DFT results

Within DFT-HSE06, TlSbF6 [R-3] is found to have an elastic Debye temperature of 135.0 K.
Within HSEsol, Al$_{2}$Ru$_{2}$Ce$_{2}$C [C2/m, No. 12] (-0.5% strain applied along the [100] axis) is found to have a theoretical band gap of 0.00 eV.
Within DFT-r2SCAN, PdTa [P4/nmm, No. 129] (+1% strain applied along the [100] axis) is found to have a lattice constant c of 6.061 Å, a density of 14.49 g/cm³, a mean distance to the nearest neighbour of 2.701 Å, a shortest distance from Ta to its first shell of neighbours of 2.701 Å, a longest distance from Ta to its first shell of neighbours of 3.324 Å and a mean transverse strain of -0.422 %.
Within vdW-DF-C09, LiNbS2 [P-6m2] is found to have a volume of 16.0 Å³/atom. Experimentally, LiNbS2 (P63/mmc) has a volume of 15.49 Å³/atom (diffraction).
Within DFT-r2SCAN, NaLiBeGeSe4 [I-4] (-1% uniaxial strain along [001]) is found to have an electron effective mass of 0.68 m_e.
Within DFT-r2SCAN, defect chalcopyrite mercury selenogallate (+3% strain applied along the [001] axis) is found to have a volume of 26.3 Å³/atom.
AuKSe$_{2}$O$_{8}$ [P$\bar{1}$, No. 2] (in the unit cell of KAuS$_{2}$O$_{8}$) was studied in DFT (LDA), where its hole mass (harmonic mean over directions) equals 2.142 m_e.
HgPbSe$_{2}$ [P3m1, No. 156] was studied in DFT-PBEsol, where its electron effective mass equals 0.12 m_e.
Within DFT-r2SCAN, PbBF$_{5}$ [Pmn2$_{1}$, No. 31] (in the unit cell of BaBF$_{5}$) is found to have a median energy of the optical transitions of 9.783 eV.
Within vdW-DF-cx, SnMg$_{4}$O$_{5}$ [I4, No. 79] (remark: doubtful: it includes the strain energy of another functional's geometry) is found to have a formation energy of -2.42 eV/atom.
TiKCs$_{2}$F$_{6}$ [Fm$\bar{3}$m, No. 225] ((111) plane strained biaxially by -1.5%) was studied in MS-PBEl, where its theoretical band gap equals 0.00 eV.
Within MACE-MPA-0 (machine-learned potential), NbYSe$_{4}$ [C2/c, No. 15] ((100) plane strained biaxially by +0.75%) is found to have a volume of 25.4 Å³/atom.
Ni$_{2}$MgO$_{3}$ [C2/c, No. 15] was studied in DFT-PBEsol (remark: not the ground state), where its formation energy equals -1.32 eV/atom.
Cs$_{2}$SF$_{2}$Br$_{4}$ [I4/mmm, No. 139] was studied in DFT-PBEsol (remark: without LO-TO splitting), where its highest zone-center phonon equals 484 cm-1.
Within DFT-r2SCAN, Bi$_{2}$MgO$_{6}$ [P4$_{2}$/mnm, No. 136] is found to have a lattice constant a of 4.846 Å, a lattice constant c of 9.777 Å, a density of 7.785 g/cm³, a mean distance to the nearest neighbour of 2.085 Å, a shortest distance from Bi to its first shell of neighbours of 2.105 Å and a longest distance from Bi to its first shell of neighbours of 2.119 Å. In the lab, it shows a = 4.826, c = 9.719 Å (trirutile, X-ray diffraction).
NiCu$_{2}$Co$_{3}$ [C2/m, No. 12] was studied in DFT-PBEsol, where its formation energy equals 0.11 eV/atom.
Ni$_{3}$HoB$_{2}$ [P6/mmm, No. 191] was studied in HISS (remark: not the ground state), where its spin polarisation near the Fermi level equals 41.68 % and its largest spin moment on one atom equals 4.011 μB.
Zn$_{2}$Pb$_{3}$S$_{2}$Te$_{3}$ [Imm2, No. 44] was studied in DFT-HSE06, where its theoretical band gap equals 0.48 eV.
Within mBEEF, MoNbTi$_{2}$S$_{8}$ [Pmm2, No. 25] is found to have a density of states within about 0.4 eV of the Fermi level of 0.334 states/eV per atom.
Within DFT-HSE06, Cu$_{5}$Co$_{3}$Ti$_{8}$ [P4mm, No. 99] is found to have a density of states within about 0.4 eV of the Fermi level of 0.455 states/eV per atom, a spin polarisation near the Fermi level of 1.68 % and a largest spin moment on one atom of 1.945 μB.
RhSn2 [Cmce] (-2% uniaxial strain along [100]) was studied in DFT-PBEsol, where its energy relative to the unstrained cell equals 3.596 meV/atom and its uniaxial stress, positive in tension equals -2.862 GPa.
AlGaSb$_{2}$ [Pmm2, No. 25] was studied in DFT-PBEsol, where its volume equals 29.0 Å³/atom.
GaTlSSe [P3m1, No. 156] was studied in rev-vdW-DF2, where its formation energy equals -0.34 eV/atom.
Within r2SCAN+rVV10, SnPb5O8 [P-1] is found to have a median energy of the optical transitions of 5.617 eV.